DFT results

BeCu2SnSe3S (P1)
functional: SevenNet-0 (machine-learned potential)
volume: 21.2 Å³ per atom

Al4N2PSb (Pm)
functional: DFT (PBEsol)
remark: doubtful
electron-phonon coupling constant λ: 0.751
electrons' mean free path at 300 K: 8.255 nm

N (Cmcm, #63), -1.5% uniaxial strain along [010]
functional: B1WC
calculated smallest direct gap: 9.142 eV
experiment: N2 (Pa-3): optical gap = 8.5 eV (film, 6 K, VUV absorption)

Mg3CdO4 (P3m1)
functional: SevenNet-l3i5+D3(BJ) (machine-learned potential)
lowest optical phonon at the zone centre (negative if imaginary): 57.97 cm⁻¹